We ran PBEsol on the (11$\bar{2}$0) surface plane of NbSiC$_2$ (P6$_3$mc, hexagonal) (4.8 Å thick film) and found that its nearest-neighbor distance averaged over all atoms is 1.877 Å, its separation of the film's two opposite outermost atomic planes is 3.278 Å and its closest atom–atom distance is 1.793 Å. We ran PBEsol on P substituting for Ge (site 1 of 7) in SnGe7C4 (Cm) (1 in 21) and found that its a is 13.31 Å, its unit-cell parameter b is 3.467 Å, its c is 8.558 Å, its mean dopant–neighbour distance over the 2 closest atoms is 1.945 Å and its relative change in volume per atom is -0.435 %. When W substituting for Hf in HfTiN2 (C2/m) (12.5% W) is calculated with PBEsol, the a is 10.19 Å, the unit-cell parameter b is 3.078 Å, the c is 5.342 Å, the mean dopant–neighbour distance over the 6 closest atoms is 2.189 Å and the relative change in volume per atom is -1.025 %. We ran PBE+D3(BJ) on a 2D sheet of ordered InSe$_{0.5}$S$_{0.5}$ (P$\bar{3}$m1, trigonal) (2-layer) and found that its energy of cleavage is 0.29 J m⁻². We ran optB88-vdW on a neutral carbon-site vacancy in TiHfCN (R3m, rhombohedral) (28-atom host supercell, chemical potentials taken from the elemental phases) (remark: doubtful: it includes the strain energy of another functional's geometry) and found that its formation energy E$_f$ is 1.77 eV. When Ga substituting for Ge (next to 4 Ge) in SnGe2Si2 (R3m) (8.33% Ga) is calculated with PBE, the mean density of states in a window of roughly ±0.4 eV centred on E$_F$ is 0.101 states/eV per atom. When the (11$\bar{2}$0) surface plane of AgHf$_2$N$_3$ (R$\bar{3}$m, rhombohedral) (6.5 Å thick film) is calculated with PET-OMAD-S (machine-learned potential), the E$_{surf}$ is 1.73 J m⁻². We ran r2SCAN+D3(BJ) on a 2D sheet of ordered GaTe$_{0.25}$Se$_{0.75}$ (Cm, monoclinic) (2-layer) and found that its VBM depth below vacuum is 5.40 eV. We ran PBE on a chlorine-on-oxygen substitution (next to 3 Cd and 1 Zn) in ordered Cd$_{0.5}$Zn$_{0.5}$O (R3m, rhombohedral) (1/14 substitution) and found that its computed HOMO-LUMO energy gap ΔE$_{HL}$ is 0.000 eV. We ran RPBE+D3 on the (101) surface of KInTe2 (I4/mcm) (8.5 Å film) (remark: doubtful: it includes the strain energy of another functional's geometry) and found that its E$_{surf}$ is 0.42 J m⁻². When a neutral hafnium-site vacancy in HfTi$_2$NbN$_4$ (P3m1, trigonal) (32-atom host supercell, chemical potentials taken from the elemental phases) is calculated with PET-OMat-S (machine-learned potential), the formation energy E$_f$ is 2.72 eV. When LiCa3MgB3N6 (R-3m) is calculated with PBE0, the computed largest gap near E$_F$ is 3.939 eV and the computed HOMO-LUMO energy gap ΔE$_{HL}$ is 3.939 eV. We ran PBE on a 2D sheet of Hf$_3$TaSSe$_7$ (Cm, monoclinic) (1-layer-thick film) and found that its mean density of states in a window of roughly ±0.2 eV centred on E$_F$ is 0.328 states/eV per atom. When the (11-20) surface of CuPt-ordered In2PAs (R3m) (8.5 Å film) is calculated with PET-OMat-S (machine-learned potential), the E$_{surf}$ is 0.49 J m⁻². When the (100) surface of Ta2WMo2 (C2/m) (13.1 Å film) is calculated with PET-MAD-S 1.6 (machine-learned potential), the E$_{surf}$ is 3.01 J m⁻². We ran MACE-MPA-0 (machine-learned potential) on the (001) surface plane of B20 cobalt monosilicide (8.9 Å thick film) and found that its E$_{surf}$ is 1.99 J m⁻². We ran PBE on a lead-on-aluminum substitution in titanium aluminide (P$\bar{6}$m2, hexagonal) (1/18 substitution) and found that its mean density of states in a window of roughly ±0.4 eV centred on E$_F$ is 1.087 states/eV per atom. We ran LDA on the (11-20) surface of γ-MoC (P-6m2) (8.7 Å film) and found that its WF is 4.59 eV. As measured, MoC (phase not stated) has a work function of 3.8 eV. We ran HSE06 on ZrVS$_4$ (P$\bar{6}$m2, hexagonal) (ε$_{biaxial}$ = +1%, strain plane (0001)) and found that its maximum local spin moment is 1.166 μB. We ran PBEsol on the (110) surface of Fe2CoNiB2 (Fmm2) (3.6 Å film) and found that its mean density of states in a window of roughly ±0.2 eV centred on E$_F$ is 0.846 states/eV per atom, its spin polarisation of the electronic states near the Fermi level is -48.39 % and its maximum local spin moment is 2.370 μB. When a platinum-on-ruthenium substitution in RuGe (Pm$\bar{3}$m, cubic) (1/16 substitution) is calculated with PBE0 (remark: doubtful: the moment doesn't fit the electron count, so bands are partly filled on this k-mesh), the total spin moment per cell is 0.750 μB and the maximum local spin moment is 0.300 μB. When Ca3MgTe8 (R-3) is calculated with SevenNet-0 (machine-learned potential), the incompressibility is 33 GPa. When a (001) film of Co2Pd (about 12 Å thick ({110} on the underlying cubic axes), with Ni for the outermost Co) is calculated with PBE, the net magnetization is 1.06 μB/atom. We ran r2SCAN+D3(BJ)-ATM on Li$_2$TaNbO$_6$ (R$\bar{3}$, rhombohedral) and found that its cell volume per atom is 10.5 Å³ per atom. When the (11$\bar{2}$0) surface plane of NaYAsBr (R3m, rhombohedral) (12.4 Å thick film) is calculated with LDA, the VBM depth below vacuum is 4.42 eV. When Si2GeN4 (P1) is calculated with PBE, the a is 5.772 Å, the unit-cell parameter b is 7.949 Å and the c is 7.982 Å. When Se substituting for Cl in fluorite-type SrCl2 (Fm-3m) (25% Se) is calculated with WC, the total spin moment per cell is 1 μB and the maximum local spin moment is 0.584 μB. We ran PBEsol on the (0001) surface plane of 4H-silver (7.3 Å thick film) and found that its mean density of states in a window of roughly ±0.2 eV centred on E$_F$ is 0.297 states/eV per atom. We ran PBEsol on aluminum nitride (F$\bar{4}$3m, cubic) and found that its cell volume per atom is 10.5 Å³ per atom. As measured, AlN (P63mc) has a volume of 10.43 Å³/atom (diffraction). When Ta$_2$VB$_6$ (R$\bar{3}$m, rhombohedral) is calculated with r²SCAN, the incompressibility is 306 GPa. When the (100) surface plane of BaBiO$_2$Br (I4mm, tetragonal) (8.1 Å thick film) is calculated with SCAN, the VBM depth below vacuum is 5.04 eV. When a lead-on-aluminum substitution in InAlPAs (P3m1, trigonal) (1/9 substitution) is calculated with PBEsol, the a is 4.104 Å, the c is 6.746 Å, the mean dopant–neighbour distance over the 4 closest atoms is 2.745 Å and the relative change in volume per atom is 2.268 %.